When Ag2In (P63/mmc) (at 10 GPa) is calculated with GGA-PBE, the DOS near E_F (about ±0.2 eV) is 0.210 states/eV per atom.
When Li₃SbTe₃S (R3m, rhombohedral) is calculated with SevenNet-l3i5 (machine-learned potential), the arithmetic mean of the Voigt and Reuss shear moduli is 5.20 GPa, the Hill-averaged Young's modulus is 13.52 GPa, the elastic stiffness c11 is 16.81 GPa, the elastic stiffness c12 is 9.51 GPa, the elastic stiffness c13 is 6.99 GPa and the elastic stiffness c33 is 21.18 GPa.
When Ga₇BAs₈ (Pm, monoclinic) is calculated with rev-vdW-DF2 (remark: doubtful: it includes the strain energy of another functional's geometry), the heat of formation is -0.2 eV atom⁻¹.
When PbCuHfO4 (I4mm) is calculated with GGA-PBEsol, the volume per atom is 13 Å³ per atom.
When In₃Ga₂As₅ (Cm, monoclinic) ((100) in-plane biaxial strain of -3%) is calculated with GGA-PBE, the volume per atom is 26 Å³ per atom.
We ran GGA-PBEsol on TaVO₅ (I4mm, tetragonal) (P = 4 GPa) and found that its lattice parameter along the a axis is 5.078 angstrom, its c-axis lattice parameter is 8.994 angstrom, its mass density is 4.466 g/cm^3, its mean nearest-neighbour (NN) spacing is 1.784 angstrom, its minimum first-shell distance around O is 1.734 angstrom and its maximum distance from O to its first-shell neighbors is 1.912 angstrom.
We ran PET-MAD-S 1.6+D3(BJ) (machine-learned potential) on CdBe₃S₃Se (P3m1, trigonal) and found that its volume per atom is 17 Å³ per atom.
We ran GGA-PBE on KAl₂TaO₆ (P4mm, tetragonal) and found that its heat of formation is -2.4 eV atom⁻¹.
We ran PET-OMAD-S (machine-learned potential) on beta-MoGe2 (I4/mmm) (at 3 GPa) and found that its volume per atom is 15 Å³ per atom. Experiment gives MoGe2 (Pnma) at ambient pressure a volume of 15.65 Å³/atom (diffraction).
When SnGe (F-43m) is calculated with GFN1-xTB (tight binding), the arithmetic mean of the Voigt and Reuss shear moduli is 22.94 GPa, the Hill-averaged Young's modulus is 61.57 GPa, the elastic stiffness c11 is 86.48 GPa, the elastic stiffness c12 is 54.31 GPa and the elastic stiffness c44 is 29.10 GPa.
We ran PBE0@PBE on rock salt caesium chloride (P = 6 GPa) and found that its computed bandgap energy is 6.9 eV. Experimentally, CsCl (Pm-3m) at ambient pressure has a band gap of 8.2 eV.
When MgTe (Fm-3m) is calculated with AM05, the m_h* (harmonic average over directions) is 0.435 m0.
When PtPdTe₄ (P2₁/c, monoclinic) is calculated with rev-vdW-DF2, the heat of formation is -0.3 eV atom⁻¹.
We ran PBE+D3(BJ) on Al₄TeSe₂S (P3m1, trigonal) (at the lattice parameters of Ga₄TeSe₂S) and found that its m_h* (harmonic average over directions) is 0.330 m0.
We ran vdW-DF-cx on In₂Ga₆Te₃Se₅ (P3m1, trigonal) and found that its m_e* is 0.07 m0.
When NaBiS₂ (sodium bismuth disulfide) (R3̄m, rhombohedral) is calculated with r2SCAN+D3(BJ)-ATM, the relative permittivity ε_r (electronic contribution, averaged over directions) is 7.613.